formula  space group  system  method  remark  result  observed
TiAu$_{2}$  P6/mmm  -  SCAN+rVV10  -  volume per atom 16.3 A^3/atom  TiAu2 (I4/mmm): volume 16.74 Å³/atom (diffraction)
cubic TiS2  Fd-3m  -  LDA  -  calculated band gap 0.00 eV  TiS2 (C6, P-3m1): optical gap 0.7 eV (298 K, Ti1+xS2, x near 0)
AmI$_{3}$  P6$_{3}$/m  -  PBEsol  -  unit-cell edge length a 8.786 angstrom; unit-cell parameter c 4.325 angstrom; density 7.165 g/cm^3; average nearest-neighbor distance ⟨d$_{NN}$⟩ 3.165 angstrom; average distance between Am and its 9 nearest neighbours 3.277 angstrom  AmI3 (orthorhombic, Cmcm): density 6.9 g/cm³ (298 K)
AgAuZnGeTe4  I-4  1 + 1 superlattice  optPBE-vdW  -  heat of formation -0.13 eV/atom  -
Ca$_{6}$S$_{5}$  C2/m  -  SCAN+rVV10  doubtful: it includes the strain energy of another functional's geometry  heat of formation -2.24 eV/atom  -
KRbGd$_{2}$Se$_{2}$S$_{2}$  P2/m  1/1 SL  r2SCAN  -  total magnetic moment per atom 1.75 Bohr magnetons per atom  -
W$_{4}$B$_{3}$C$_{3}$  Amm2  1/1 SL  r²SCAN+SOC  doubtful: the cells may differ in a second way, such as a distortion that only some of them made, so their differences needn't come from the stated change  density of states within about 0.4 eV of the Fermi energy 0.350 states/eV per atom  -
ordered Ta$_{2.5}$Nb$_{2.5}$Mn  Pmmm  1/1 SL  LDA  -  density of states within about 0.4 eV of the Fermi energy 1.047 states/eV per atom  -